Calculated properties

WSSe (P-3m1) / HSE06@PBE / calculated minimum direct energy gap 2.323 eV [experiment: WSSe (alloy, P63/mmc): optical gap 1.77 eV (1 layer, micro-photoluminescence peak)]
triclinic Sn₂Hf₂SeS₇ (P1) / HSE06@PBE (remark: doubtful: the step to a band edge, which was taken from another method's bands, may not hold here) / calculated minimum direct energy gap 0.649 eV